Task: estimate the r²SCAN+D3(BJ)-ATM result for Hf4AuGeC2 [Amm2, orthorhombic].
Answer: volume per atom 16.0 A^3/atom

Q: What does HSE06 give for Ga_Sc (site 2 of 2) in scandium(III) sulfide (Sc2S3) [Fddd, orthorhombic] (1/16 substitution)?
A: The computed largest energy gap near the Fermi level is 1.813 eV and the computed energy of the lowest unoccupied state relative to the highest occupied state is 1.813 eV.
When undoped Sc2S3 (Fddd) is measured, the band gap is 2.78 eV.

Q: What does r2SCAN give for the (10-10) Cs2InBiI6 surface [R-3, rhombohedral] (slab thickness = 5.1 Å)?
A: The computed energy gap is 1.22 eV.

Task: estimate the LDA result for In_Hf in ferroelectric orthorhombic hafnium oxide (1/8 substitution).
Answer: computed largest energy gap near the Fermi level 3.956 eV and computed energy of the lowest unoccupied state relative to the highest occupied state 0.000 eV
In the lab, undoped HfO2 (phase not stated) shows a band gap of 5.8 eV (approximate value).

Task: estimate the MACE-MPA-0 (machine-learned potential) result for the (110) surface of MgScGa [F-43m] (6.8 Å film).
Answer: E_surf 1.00 J m-2

Task: estimate the vdW-DF-cx result for RuPtNi2 [P4/mmm, tetragonal].
Answer: DOS within ~0.4 eV of E_F 1.301 states/eV per atom

Task: estimate the r2SCAN result for neutral N_i in Ti2MoPd [Fm-3m, cubic] (supercell of 32 atoms).
Answer: DOS within ~0.4 eV of E_F 0.583 states/eV per atom

Q: What does PBEsol give for a (001) slab of IrSbAs (approximately 9 Å thick, indexed in the ordered unit cell, with P on the outermost As sites)?
A: The work function Φ is 4.78 eV.

Q: What does r²SCAN+D3(BJ) give for Ca2PbBr6 [C2/m, monoclinic] (remark: doubtful)?
A: The directional harmonic mean hole mass ⟨1/m_h*⟩⁻¹ is 1.505 m_e.

Task: estimate the optB88-vdW result for neutral Au_Bi in MgAu5Bi [P4/mmm, tetragonal] (28-atom supercell, referenced to the pure elements) (remark: doubtful: it includes the strain energy of another functional's geometry).
Answer: formation energy 0.22 eV

Q: What does HSE06 give for the (001) surface of Co2Ge [P4/nmm] (11.7 Å film)?
A: The net magnetization is 1.20 Bohr magnetons per atom.

Task: estimate the LDA result for Pd4Ni2Pt3 [Fmm2, orthorhombic].
Answer: net magnetization 0.32 Bohr magnetons per atom

Q: What does WC give for the (110) surface of ZrTiPdIn [P4mm] (12.8 Å film) (remark: doubtful: it includes the strain energy of another functional's geometry)?
A: The E_surf is 1.52 J m-2.

Q: What does r²SCAN+rVV10 give for S_Cl in CrFCl2 [Immm, orthorhombic] (1/16 substitution)?
A: The cell parameter a is 3.357 Å, the lattice parameter b is 3.808 Å, the c-axis lattice parameter is 11.71 Å, the ⟨d_NN⟩ (dopant site, 2-fold coordination) is 2.319 Å and the per-atom volume change ΔV/V_0 is 0.089 %.

Task: estimate the PET-OMAD-S (machine-learned potential) result for Pb2CN2BrCl [Cm, monoclinic].
Answer: Hill shear modulus 12.99 GPa, Hill-averaged Young's modulus 34.50 GPa, maximum zone-centre vibrational frequency of the computational cell 1934 1/cm, mixing energy relative to Pb2CN2Cl2 and Pb2CN2Br2 in the C2/m structure 2.722 meV atom⁻¹, Voigt-Reuss-Hill Poisson ratio ν_VRH 0.328 and polycrystalline P-wave velocity 2.869 km/s

Q: What does TASK give for Sn_Si in ordered Ge0.9Si0.1 [I-4, tetragonal] (1/4 substitution)?
A: The computed largest energy gap near the Fermi level is 0.859 eV and the computed energy of the lowest unoccupied state relative to the highest occupied state is 0.859 eV.

Task: estimate the PBEsol result for neutral Se_i in NaCuMnSe2 [Cm, monoclinic] (supercell of 30 atoms).
Answer: maximum host-atom displacement 0.307 Å

Q: What does PET-OMat-S (machine-learned potential) give for InGaS2 [C2/c]?
A: The compression modulus is 15 GPa.

Task: estimate the r²SCAN+SOC result for C_N (site 3 of 3) in Ga8N3P3Sb2 [P1, triclinic] (1/6 substitution).
Answer: DOS within ~0.4 eV of E_F 0.064 states/eV per atom

Task: estimate the HSE06+D3(BJ) result for a two-dimensional crystal of 1T-palladium diselenide (4-layer-thick film).
Answer: work function Φ 5.24 eV
When PdSe2 (puckered pentagonal layered, Pbca) is measured, the work function is 4.88 eV (film, 20 layers, Kelvin probe force microscopy).

Q: What does HSE06 give for the (10-10) Mo2Zn surface [P-3m1, trigonal] (slab thickness = 15.3 Å)?
A: The computed energy gap is 0.00 eV.

Q: What does SevenNet-0 (machine-learned potential) give for the (101) Rh2PdSi2 surface [P4/mbm, tetragonal] (slab thickness = 10.3 Å)?
A: The E_surf is 1.27 J m-2.

Task: estimate the vdW-DF3-opt1 result for Co_Ni (site 1 of 2) in Ni6AgIn4Bi [Imm2, orthorhombic] (1/18 substitution).
Answer: DOS within ~0.4 eV of E_F 0.600 states/eV per atom

Task: estimate the PET-OMat-S (machine-learned potential) result for Ti_Sc in LiSc2RuO6 [P21/c, monoclinic] (1/8 substitution) (remark: not the ground state).
Answer: energy of substitution 0.46 eV

Q: What does optB88-vdW give for the (110) surface of Sr2MgBi2 [Cmc21] (14.1 Å film) (remark: doubtful: it includes the strain energy of another functional's geometry)?
A: The E_surf is 0.88 J m-2.

Task: estimate the HSE06 result for the (010) surface of Mg4La2PtPd [Amm2] (10.7 Å film) (remark: doubtful: it includes the strain energy of another functional's geometry).
Answer: E_surf 1.00 J m-2

Q: What does PET-MAD-S 1.6 (machine-learned potential) give for neutral V_N (next to 6 Sc) in YSc2N3 [P-3m1, trigonal] (24-atom supercell, referenced to the pure elements)?
A: The formation energy is 4.35 eV.

Q: What does HSEsol give for a neutral Au-on-Ag antisite in La3Au2Ag3 [P-62m] (24-atom cell)?
A: The DOS within ~0.4 eV of E_F is 0.605 states/eV per atom.

Task: estimate the r²SCAN+SOC result for neutral Ga_Zr in Zr4CuGa [I422, tetragonal] (supercell of 24 atoms).
Answer: DOS within ~0.4 eV of E_F 0.904 states/eV per atom

Task: estimate the r2SCAN result for neutral V_Y (12-fold site) in Y6Ga2Al [P-62m, hexagonal] (supercell of 27 atoms).
Answer: mean outward relaxation of the nearest neighbours around the defect -0.318 Å and maximum host-atom displacement 2.594 Å

Q: What does HSE06 give for neutral Cd_Ba in Ba2CdTeO6 [R-3, rhombohedral] (supercell of 30 atoms)?
A: The computed largest energy gap near the Fermi level is 2.739 eV and the computed energy of the lowest unoccupied state relative to the highest occupied state is 2.739 eV.
When undoped Ba2CdTeO6 (I4/m) is measured, the band gap is 3.3 eV (powder, diffuse reflectance).

Task: estimate the r²SCAN+rVV10 result for Hg3Zn3Se2Te4 [Cm, monoclinic].
Answer: computed largest energy gap near the Fermi level 0.305 eV and computed energy of the lowest unoccupied state relative to the highest occupied state 0.305 eV